DFT results

Compound & Space group & System & Method & Remark & Result & measured \\
\hline
Hf$_{4}$Al$_{2}$Si$_{3}$Ge & Cm & - & r²SCAN & - & density of states within about 0.4 eV of the Fermi level 0.381 states/eV per atom; highest zone-centre vibration of the computed cell 440.7 cm⁻¹; energy of mixing from Hf2AlSi2 and Hf2AlGe2 in the Immm structure 3.953 meV/atom & - \\
Ga5AlP2As4 & R3 & - & HSE06 & - & lattice constant a 6.851 Å; lattice constant c 19.55 Å; density 4.623 g/cm³; mean distance to the nearest neighbour 2.408 Å; shortest distance from P to its first shell of neighbours 2.386 Å; longest distance from P to its first shell of neighbours 2.391 Å & - \\
SnCl$_{3}$ & C2/m & - & HSEsol & - & calculated smallest direct gap 3.741 eV & - \\
C2GeSi9 & P3m1 & - & PBEsol & - & elastic constant C33 274.3 GPa; elastic constant C44 55.14 GPa; Poisson's ratio (Hill average) 0.253; Vickers hardness (empirical estimate) 9.179 GPa; longitudinal speed of sound in a polycrystal 8.001 km/s; transverse speed of sound in a polycrystal 4.602 km/s & - \\
Ba3Zn2P4 & C2/m & - & MACE-MPA-0 (machine-learned potential) & without LO-TO splitting & top optical phonon 388 cm⁻¹ & - \\
Ti6Al2C & P-62m & - & r2SCAN+SOC & - & density of states within about 0.2 eV of the Fermi level 0.583 states/eV per atom & - \\
AgIn$_{2}$PS$_{2}$ & I$\bar{4}$m2 & - & TASK & - & calculated band gap 1.30 eV & - \\
BaBiO$_{2}$I & I4mm & - & MACE-MPA-0 (machine-learned potential) & - & elastic constant C11 96.01 GPa; elastic constant C12 35.55 GPa; elastic constant C13 33.91 GPa; elastic constant C33 73.65 GPa; elastic constant C44 -27.32 GPa & - \\
cadmium carbodiimide & I$\bar{4}$2d & - & PBEsol & without LO-TO splitting & top optical phonon 2062 cm⁻¹ & - \\
ceria (ceric oxide) & Fm$\bar{3}$m & under +3% shear between [001] and [110] & r2SCAN+D3(BJ) & without LO-TO splitting & top optical phonon 442 cm⁻¹ & unstrained CeO2 (cubic fluorite, Fm-3m): highest zone-centre phonon = 464 cm⁻¹ (ceramic, 300 K, Raman scattering) \\
AlGaS$_{2}$Se & Cm & - & HSE06 & - & highest zone-centre vibration of the computed cell 438.8 cm⁻¹ & - \\
Sc2S2O6ClF & Pm & - & HSEsol & - & calculated band gap 5.26 eV & - \\
AuGaS2 & I-42d & - & r²SCAN & without LO-TO splitting & top optical phonon 354 cm⁻¹ & - \\
LaZr$_{3}$N$_{4}$ & Pm$\bar{3}$m & - & PBEsol & - & lowest optical phonon at the zone centre (negative if imaginary) 86.96 cm⁻¹ & - \\
ordered Sn$_{0.125}$Ge$_{0.625}$Si$_{0.25}$ & Cmm2 & - & LDA & - & volume 23.2 Å³ per atom & - \\
cuprite red copper oxide & - & - & PET-OMat-S (machine-learned potential) & - & volume 13.1 Å³ per atom & volume = 12.97 Å³/atom (diffraction) \\